{"compound": "body-centered cubic molybdenum", "method": "RPBE", "total magnetic moment per atom [μB per atom]": 0.00}
{"compound": "GdSi", "space_group": "Pnma", "method": "r2SCAN meta-GGA", "total magnetic moment per atom [μB per atom]": 3.79, "observed": "saturation moment per atom 3.65 μB (single crystal, in a saturating field, 4.2 K, pulsed-field magnetization up to 40 T)"}
{"compound": "skutterudite EuRu₄Sb₁₂", "method": "revPBE+D3", "remark": "in its own antiferromagnetic order", "total magnetic moment per atom [μB per atom]": 0.00, "observed": "saturation moment per atom 0.429 μB (filled skutterudite, single crystal, printed per Eu)"}
{"compound": "NiTa2O6", "space_group": "P42/mnm", "method": "PBE0", "remark": "in its own antiferromagnetic order", "total magnetic moment per atom [μB per atom]": 0.00}